crystal  symmetry  system  method  mean atomic volume [Å^3/atom]  experiment
TiNi₂Zn  P4/mmm  -  PET-OMat-S (machine-learned potential)  12.8  -
B2 strontium sulphide  -  -  r²SCAN  24.3  SrS (Fm-3m): volume = 27.14 Å³/atom (diffraction)
Ti₂HfVN₄  R3m  biaxially strained by -1.5% in the (0001) plane  MACE-MPA-0 (machine-learned potential)  9.8  -
Pb₃Sn₂HgSe₆  C2/m  -  vdW-DF2  31.6  -
Nb4Mo2Si3Ge  Amm2  -  PET-OMat-S (machine-learned potential)  15.8  -
hexaindium heptasulfide  P2₁/m  biaxially strained by +0.75% in the (001) plane  MACE-MPA-0 (machine-learned potential)  24.2  unstrained In6S7 (P21/m): volume = 22.86 Å³/atom (diffraction)
Zr8C4N  P-4m2  -  r²SCAN  15.8  -
Cu2HgGeSe2Te2  P1  -  r²SCAN  25.9  -